CuSiF6·4H2O (P21/c): theory against experiment

Density. In the lab it is 2.535 g/cm³ (monoclinic). Calculations give 2.69 g/cm³ with r2SCAN+rVV10 and 2.75 g/cm³ with r2SCAN+U+rVV10.

Volume. In the lab it is 8.87 Å³/atom (296 K, diffraction). Calculations give 8.38 Å³/atom with r2SCAN+U+rVV10 and 8.39 Å³/atom with r2SCAN+rVV10.